First-principles data

Crystal, Symmetry, Case, Theory, Remark, Result, lab value
Ga2AlPSe3, Cm, -, evGW@r2SCAN, -, calculated band gap 2.19 eV, -
NaLi2AcP2, P-3m1, -, SCAN, -, ΔHf -1.06 eV/atom, -
C20H18F2N2O4, P-1, under 0.5 GPa, HSE06+D3(BJ), doubtful: the cell isn't fully relaxed; without LO-TO splitting, ω_max(Γ) 3284 cm^-1, -
Ti2SSe3, Pmm2, -, hybrid DFT (HSE06), doubtful, calculated band gap 0.24 eV, -
NbTaIr6, P-6m2, -, LAK, -, atomic volume 15.3 A^3/atom, -
La2WO6, Pmn21, -1.5% biaxial strain in the (001) plane, HISS, -, calculated Eg (direct) 5.097 eV; directional harmonic mean hole mass ⟨1/mh*⟩⁻¹ 2.351 mₑ, -
Ti8Ni3Ag, P4/mmm, -, HSE12s, -, N(E) within ~0.4 eV of EF 0.572 states/eV per atom, -
C7H5BrO2, P2_1, -, MS-PBEl, doubtful: it includes the strain energy of another functional's geometry, ΔHf -0.20 eV/atom, -
YNi4B, P6/mmm, -, DFT (r2SCAN), -, atomic volume 12.2 A^3/atom, -
SiI3, R-3, -, HSE06+D3, -, lattice parameter a 7.379 Å; density ρ 3.737 g/cm³; mean nearest-neighbour (NN) spacing 2.413 Å, "a = 7.144, c = 22.213 Å (173 K, diffraction)"
Sc3CrN, Pm-3m, -, DFT (PBEsol), not the ground state, incompressibility 99 GPa, -
Hg3ZnS3Te, Pm, -, mBJ, -, average electron effective mass 0.11 mₑ, -
Ga7AlTeSe7, P3m1, -, BEEF-vdW, -, directional harmonic mean hole mass ⟨1/mh*⟩⁻¹ 0.282 mₑ, -
ScSiGe, Cmcm, -, PET-OMat-S (machine-learned potential), -, atomic volume 17.8 A^3/atom, -
Hf6PtSn, P-3, -, PET-MAD-S 1.6 (machine-learned potential), -, modulus of rigidity (Hill average) 50.97 GPa; VRH Young's modulus 132.7 GPa; highest Γ-point phonon frequency of the simulation cell 197.9 cm^-1; energy relative to the Pm-3 ordering -13.33 meV per atom; Poisson's ratio νH in the Hill approximation 0.302; polycrystalline P-wave velocity 3.582 km s⁻¹, -
Fe2AlGe, Fmm2, treated as non-magnetic, DFT (PBEsol), -, atomic volume 11.4 A^3/atom, -